compound, symmetry, method, volume [Å³/atom], experimental value
Mg6Y4Si3Ge, P1, SevenNet-l3i5 (machine-learned potential), 22.2, -
Sn2In3PtY3, P-62m, DFT-PBEsol, 23.6, -
CuClI, P-1, DFT-PBEsol, 25.6, -
Gd2CuO4 (gadolinium copper oxide), I4/mmm, MACE-MPA-0 (machine-learned potential), 13.0, volume 12.85 Å³/atom (diffraction)
hcp In, P63/mmc, DFT (LDA), 24.7, In (I4/mmm): volume 26.02 Å³/atom (diffraction)
GaHg2CsSe4, I222, PET-OMat-S (machine-learned potential), 35.2, -
V2CrMo3Mn6, I4mm, DFT-PBEsol, 12.1, -
TaRuNiSi3, Cm, MACE-MPA-0 (machine-learned potential), 15.5, -
GaFe8, I4/mmm, DFT (r2SCAN), 12.0, -
ThFr2I6, P-3m1, hybrid DFT (HSE06), 51.7, -
PbSnSi4CGe5, R3, PET-OMat-S (machine-learned potential), 22.0, -
SnZrTi2Pb4O12, Fmm2, hybrid DFT (HSE06), 13.5, -
Ag2SbF8, C2/m, DFT (r2SCAN), 15.3, -
CsHg2TlSe4, I222, PBEsol+D3(BJ), 30.5, -
HfSc4Y, Amm2, DFT-PBEsol, 24.2, -
ZnCa3PS2Cl, Immm, DFT-PBEsol, 21.6, -
Al2CuLiSe4, I-42m, PBEsol+U, 21.9, -
Au6SrBa2, P6/mmm, DFT (r2SCAN), 27.5, -
CrLiSe2, R-3m, SevenNet-l3i5 (machine-learned potential), 18.8, -
VTi2Si2Ge, Cmmm, DFT-PBEsol, 14.0, -
Ag2CuAu, P4/mmm, DFT (r2SCAN), 15.9, -
Mo2WTa2, Fmm2, DFT (r2SCAN), 16.5, -
InAuPd, R-3m, DFT (r2SCAN), 19.5, -
Sr2NaKBr6, R3, DFT (r2SCAN), 36.4, -
Ta3HfSi2, Fmm2, DFT-PBEsol, 16.3, -
AgRbS3, C2/c, DFT (LDA), 23.9, -
marcasite-type ruthenium dinitride, -, DFT (r2SCAN), 9.0, -
CuCo4, R-3m, SevenNet-0 (machine-learned potential), 11.1, -
Pt3B2, R-3c, r²SCAN+SOC, 12.3, -
Ni4Pt3, R-3m, DFT-PBEsol, 12.7, -
Sr2IrRh3, R-3m, DFT-PBEsol, 18.6, -
Ni3PdTi2ZrP4, Pm, SevenNet-l3i5 (machine-learned potential), 14.3, -